{"formula": "Na2RbH3", "sg": "Immm", "xc": "GGA-PBEsol", "lowest zone-center optical phonon frequency (negative if imaginary) [1/cm]": 75.15}
{"formula": "RhLiS2", "sg": "P-3m1", "xc": "MACE-MPA-0 (machine-learned potential)", "remark": "without LO-TO splitting", "top zone-centre optical mode [1/cm]": 301}
{"formula": "high-temperature barium metasilicate", "case": "(001)-oriented surface, d_slab = 18.7 Å", "xc": "PET-MAD-S 1.6 (machine-learned potential)", "specific surface energy [J/m²]": 0.51}
{"formula": "GaAl2InP3Sb", "sg": "Pm", "xc": "GGA-PBEsol", "remark": "doubtful: the gap is so narrow that the bands may be inverted", "hole effective mass (harmonic mean over directions) [m_e]": 0.186}
{"formula": "Al2NbHf3", "sg": "P-3m1", "xc": "GGA-PBEsol", "lowest zone-center optical phonon frequency (negative if imaginary) [1/cm]": 58.52}
{"formula": "M-gadolinium orthoniobate", "experimental value": "band gap 4.93 eV (monoclinic fergusonite, powder, UV-vis diffuse reflectance)", "xc": "revPBE0", "computed largest energy gap near the Fermi level [eV]": 5.933, "computed HOMO-LUMO energy gap ΔEHL [eV]": 5.933, "maximum local spin moment [Bohr magnetons]": 6.838}
{"formula": "Pd5AuIn6", "sg": "P2/m", "case": "neutral Au-on-Pd antisite (site 1 of 3), 24-atom cell", "xc": "r²SCAN", "mean outward NN displacement Δr around the defect [angstrom]": 0.025, "maximum host-atom displacement Δr_max [angstrom]": 0.059}
{"formula": "Hf5ZrZn2P2", "sg": "Cm", "xc": "GGA-PBEsol", "theoretical density [g/cm³]": 10.48, "mean NN distance [angstrom]": 2.547, "lattice parameter a [angstrom]": 10.23, "lattice constant b [angstrom]": 3.886, "lattice parameter c [angstrom]": 9.381, "angle between the a and c axes of the conventional cell [°]": 90.28}
{"formula": "BiSn3Ag4Ba2", "sg": "P-4m2", "case": "neutral silver on the tin site (AgSn) (5-fold site), 30 atoms per supercell, pure elements as reference", "xc": "GGA-PBEsol", "formation energy E_f [eV]": 1.11}
{"formula": "GaIn7S8", "sg": "Pm", "xc": "MACE-MPA-0 (machine-learned potential)", "arithmetic mean of the Voigt and Reuss shear moduli [GPa]": 9.27, "Hill-averaged Young's modulus [GPa]": 23.34, "Voigt-Reuss-Hill Poisson ratio ν_VRH": 0.258}
{"formula": "Ni2Nb", "sg": "Cmcm", "case": "(001)-oriented surface, d_slab = 11.0 Å", "xc": "GGA-PBEsol", "mean NN distance [angstrom]": 2.495, "slab thickness between the outermost nuclei [angstrom]": 8.885, "shortest nearest-neighbor distance [angstrom]": 2.455}
{"formula": "YGeS", "sg": "P4/nmm", "case": "(101)-oriented surface, d_slab = 10.3 Å", "xc": "r²SCAN+D3(BJ)", "vacuum work function [eV]": 4.36}
{"formula": "BiAuSr", "sg": "F-43m", "case": "(110)-oriented surface, d_slab = 12.5 Å", "xc": "HSE", "electron affinity χ [eV]": 3.30}
{"formula": "Ni3CuAu5", "sg": "Fmm2", "xc": "r²SCAN", "N(E) within ~0.4 eV of EF [states/eV per atom]": 1.006}
{"formula": "PtBa2Si", "sg": "Amm2", "xc": "HSE", "remark": "doubtful", "average Fermi velocity [10⁵ m/s]": 3.509}
{"formula": "In6Pd6Ca", "sg": "C2/m", "case": "neutral palladium on the indium site (PdIn) (14-fold site), 26 atoms per supercell, pure elements as reference", "xc": "GGA-PBEsol", "formation energy E_f [eV]": 0.57}